β-InSe [P63/mmc], sheet, 1 layer / PBE+D4 / EA: 4.49 eV; vs experiment: InSe (layered, R3m): electron affinity 4.45 eV (few layers)